With DFT (PBEsol), we obtain for epsilon-TiH2 (space group I4/mmm) an atomic volume of 7.0 Å³/atom. Experiment gives it a volume of 7.25 Å³/atom (diffraction).
With DFT (PBEsol), we obtain for stishovite (silicon dioxide) (space group P4₂/mnm, No. 136) a B0 of 293 GPa. As measured, it has a bulk modulus of 298 GPa (rutile, 300 K).
With r2SCAN meta-GGA, we obtain for CsCl-type YCu a mean density of states in a window of roughly ±0.2 eV centred on EF of 0.555 states/eV per atom and an average band velocity magnitude at EF of 6.254 10⁵ m/s.
With DFT (PBEsol), we obtain for ZnSiN₂ (zinc silicon nitride) (space group R3̄m, No. 166) a static εr of 42.9.